{"formula": "FeSi-type osmium monosilicide", "xc": "PBE", "computed lowest direct band-gap energy E_dir [eV]": 0.552, "measured": "band gap 0.34 eV (direct)"}
{"formula": "TiSnS4", "case": "sheet, +2% biaxial strain in its plane", "xc": "PBE", "average nearest-neighbour interatomic distance [Å]": 2.501, "thickness t measured between outermost atomic centres [Å]": 2.840, "shortest Sn–X distance (X in the first shell) [Å]": 2.566, "distance from tin to the furthest atom in its first coordination sphere [Å]": 2.643}
{"formula": "GdLaO2S", "sg": "P3m1, #156", "xc": "PW91", "magnetic moment per atom [μ_B/atom]": 1.4}
{"formula": "CrB-type AlHf", "sg": "Cmcm, #63", "case": "external pressure of 10 GPa", "xc": "PET-OMAD-S (machine-learned potential)", "mean atomic volume [Å³ per atom]": 17}
{"formula": "CuPt-ordered Ga2PAs", "sg": "R3m", "case": "+1.5% biaxial strain in the (11-20) plane", "xc": "PET-OMat-S (machine-learned potential)", "remark": "without LO-TO splitting", "ω_max(Γ) [cm-1]": 325}
{"formula": "AlB5As6", "sg": "Pm, #6", "xc": "GFN1-xTB (tight binding)", "remark": "without LO-TO splitting", "ω_max(Γ) [cm-1]": 686}
{"formula": "In6Se7", "sg": "P21/m, #11", "xc": "r2SCAN", "a-axis lattice constant [Å]": 9.530, "lattice constant b [Å]": 4.096, "unit cell dimension c [Å]": 17.92, "ρ [g/cm^3]": 6.005, "average nearest-neighbour interatomic distance [Å]": 2.727, "β (conventional cell) [degrees]": 100.9, "measured": "a = 9.433 Å (on the paper's own axes)"}
{"formula": "Rb2ClBr", "sg": "P4/mmm, #123", "case": "under biaxial strain of -1.5% in the (001) plane", "xc": "PET-OMAD-S (machine-learned potential)", "strain energy [meV/atom]": 2.010, "mean in-plane stress (negative in compression) [GPa]": -0.699}
{"formula": "YFO (YFeO3)", "sg": "P63/mmc, #194", "case": "under biaxial strain of +4.5% in the (0001) plane", "xc": "LDA", "remark": "not the ground state", "average DOS within approximately ±0.2 eV of the Fermi level [states/eV per atom]": 0.702, "DOS spin polarization near EF [%]": -63.36, "maximum local spin moment [μ_B]": 2.926}
{"formula": "CaCrO4", "sg": "I41/amd", "case": "-0.75% biaxial strain in the (001) plane", "xc": "LDA", "computed lowest direct band-gap energy E_dir [eV]": 2.164}
{"formula": "rubidium hexafluorozirconate (Rb2ZrF6)", "sg": "P-3m1, #164", "xc": "PBE", "ρ [g/cm^3]": 3.746, "average nearest-neighbour interatomic distance [Å]": 2.240, "a-axis lattice constant [Å]": 6.250, "unit cell dimension c [Å]": 4.929, "average Zr-site bond length (6 nearest neighbors) [Å]": 2.032, "measured": "a = 6.16, c = 4.82 Å (diffraction)"}
{"formula": "TiCo2Ag", "sg": "P4/mmm", "xc": "MACE-MPA-0 (machine-learned potential)", "polycrystalline shear modulus in the Voigt-Reuss-Hill approximation [GPa]": 75.33, "E_VRH [GPa]": 197.2, "elastic constant C11 [GPa]": 251.1, "elastic constant C12 [GPa]": 89.75, "elastic constant C13 [GPa]": 161.2, "elastic constant C33 [GPa]": 237.7}
{"formula": "Mo2W3N5", "sg": "Amm2, #38", "case": "under biaxial strain of +0.8% in the (100) plane", "xc": "PET-OMat-S (machine-learned potential)", "mean atomic volume [Å³ per atom]": 10}
{"formula": "AlInAsSb", "sg": "P3m1, #156", "case": "+1.5% equibiaxial strain in (10-10), other strain components zero", "xc": "PBEsol", "remark": "without LO-TO splitting", "ω_max(Γ) [cm-1]": 327}
{"formula": "diamond cubic elemental tin", "case": "uniaxial strain ε = -1.6% along [001]", "xc": "GFN1-xTB (tight binding)", "remark": "without LO-TO splitting", "ω_max(Γ) [cm-1]": 216, "measured": "Sn (diamond cubic (alpha-Sn), Fd-3m): highest zone-centre phonon 198 cm⁻¹ (film, 300 K, Raman spectroscopy)"}
{"formula": "In4YN5", "sg": "I4/m, #87", "case": "under biaxial strain of -1.5% in the (001) plane", "xc": "PET-MAD-S 1.6 (machine-learned potential)", "mean atomic volume [Å³ per atom]": 13}
{"formula": "In3CoNi2", "sg": "Cmmm, #65", "xc": "PBEsol", "remark": "doubtful: the average over energy may be far from the value at the Fermi level itself, and can even change the other way", "average DOS within approximately ±0.2 eV of the Fermi level [states/eV per atom]": 0.619}
{"formula": "T′-La2PdO4", "sg": "I4/mmm", "xc": "WC", "mean atomic volume [Å³ per atom]": 15, "measured": "volume 14.82 Å³/atom (diffraction)"}
{"formula": "In4PN3", "sg": "P-43m", "xc": "GFN1-xTB (tight binding)", "mean atomic volume [Å³ per atom]": 20}
{"formula": "MoSnS3Se", "sg": "P3m1, #156", "case": "external pressure of 6 GPa", "xc": "optB88-vdW", "mean atomic volume [Å³ per atom]": 19}
{"formula": "anhydrous magnesium sulfate (MgSO4)", "sg": "I-4, #82", "xc": "HSE06@PBE", "computed lowest direct band-gap energy E_dir [eV]": 7.447}
{"formula": "PtNi3Ge2Si2", "sg": "Pm", "xc": "MACE-MPA-0 (machine-learned potential)", "wavenumber of the lowest-lying optical phonon at the Brillouin zone centre (negative if imaginary) [cm-1]": 94.19}
{"formula": "MoWS4", "sg": "P-6m2, #187", "case": "external pressure of 4 GPa", "xc": "rev-vdW-DF2", "computed lowest direct band-gap energy E_dir [eV]": 1.602, "measured": "Mo0.5W0.5S2 (alloy, 2H, P63/mmc) at ambient pressure: smallest direct gap 1.94 eV (80 K, reflectance spectroscopy)"}
{"formula": "CrAgCs2Cl6", "sg": "P-3m1, #164", "xc": "r2SCAN", "remark": "doubtful", "electron effective mass m* [m_e]": 2.52}
{"formula": "AlTaO4", "sg": "I-4m2", "case": "-1% biaxial strain in the (001) plane", "xc": "r2SCAN", "strain energy [meV/atom]": 3.065, "mean in-plane stress (negative in compression) [GPa]": -3.936}
{"formula": "chromium(III) vanadate-III", "case": "uniaxial strain ε = -1% along [001]", "xc": "PBE", "a-axis lattice constant [Å]": 5.598, "lattice constant b [Å]": 8.369, "unit cell dimension c [Å]": 6.042, "ρ [g/cm^3]": 3.917, "average nearest-neighbour interatomic distance [Å]": 1.764, "shortest O–X distance (X in the first shell) [Å]": 1.669, "measured": "CrVO4 (orthorhombic CrVO4-type (phase III), Cmcm): a = 5.568, b = 8.208, c = 5.977 Å (300 K, powder XRD, on the paper's own axes)"}
{"formula": "Pt2Mn3Fe5", "sg": "R-3m, #166", "xc": "PBE", "remark": "doubtful", "magnetic moment per atom [μ_B/atom]": 2.0}
{"formula": "MnMg2In", "sg": "Fm-3m", "xc": "PBE", "remark": "without LO-TO splitting", "ω_max(Γ) [cm-1]": 216}
{"formula": "Hf3Ge2SiN8", "sg": "Pm, #6", "xc": "PET-OMat-S (machine-learned potential)", "wavenumber of the lowest-lying optical phonon at the Brillouin zone centre (negative if imaginary) [cm-1]": -158.6}
{"formula": "KCsGe2Br6", "sg": "Pm, #6", "case": "-3% uniaxial deformation along [100], cell otherwise fixed", "xc": "r2SCAN+D3(BJ)", "remark": "doubtful", "hole effective mass mh* harmonically averaged over directions [m_e]": 2.157}
{"formula": "V2MnFe", "sg": "P4/mmm", "xc": "r2SCAN", "remark": "doubtful", "average DOS within approximately ±0.2 eV of the Fermi level [states/eV per atom]": 0.728, "avg. Fermi velocity vF [10⁵ m/s]": 3.058, "DOS spin polarization near EF [%]": 42.71, "maximum local spin moment [μ_B]": 1.718}
{"formula": "ZnMg5O6", "sg": "P31m, #157", "case": "+3% equibiaxial strain in (10-10), other strain components zero", "xc": "r2SCAN", "electron effective mass m* [m_e]": 0.34}